First-principles data

When WGa3 (Pmm2) is calculated with DFT-PBEsol, the cell volume per atom is 15.3 Å3/atom. When rhombohedral Ag2SiTeO6 (No. 146) is calculated with DFT (r2SCAN), the cell volume per atom is 12.3 Å3/atom. When orthorhombic ZrTi7N4 (No. 44) is calculated with DFT-PBEsol, the cell volume per atom is 12.5 Å3/atom. When triclinic Cr4In (No. 2) is calculated with DFT-PBEsol (remark: doubtful: it relaxed to a cell whose proportions differ from the given one's by over 8%), the cell volume per atom is 12.8 Å3/atom. We ran PET-OMAD-S (machine-learned potential) on huanzalaite (magnesium wolframate) (-2% biaxial strain parallel to (001)) and found that its cell volume per atom is 10.7 Å3/atom. Experiment gives unstrained MgWO4 (P2/c) a volume of 11.00 Å³/atom (diffraction). We ran DFT (r2SCAN) on delafossite YCuO2 (R-3m) and found that its cell volume per atom is 15.3 Å3/atom. When monoclinic CaPbSn2Te4 (No. 10) is calculated with DFT-PBEsol, the cell volume per atom is 32.0 Å3/atom. When tetragonal Pb3Sn2SeTe4 (No. 107) is calculated with DFT (r2SCAN), the cell volume per atom is 33.2 Å3/atom. When trigonal Rh2In3 (No. 164) is calculated with HSE03, the cell volume per atom is 19.1 Å3/atom. When Ba3Sr5Ge16 (Pm) is calculated with PET-MAD-S 1.6 (machine-learned potential), the cell volume per atom is 28.4 Å3/atom. We ran r2SCAN+rVV10 on cubic NiAgGaAl (No. 216) and found that its cell volume per atom is 13.8 Å3/atom. We ran DFT-PBEsol on tetragonal Pd5Ag2Cu (No. 139) and found that its cell volume per atom is 14.7 Å3/atom. When tetragonal Fr5CuO2S (No. 123) is calculated with DFT (r2SCAN), the cell volume per atom is 38.0 Å3/atom. We ran DFT-PBEsol on orthorhombic Hf2CrIn (No. 65) and found that its cell volume per atom is 18.5 Å3/atom. When tetragonal ZrTiCu (No. 123) is calculated with SevenNet-l3i5 (machine-learned potential), the cell volume per atom is 17.5 Å3/atom. We ran DFT (r2SCAN) on rhombohedral Ti2V3Cr (No. 166) and found that its cell volume per atom is 14.4 Å3/atom.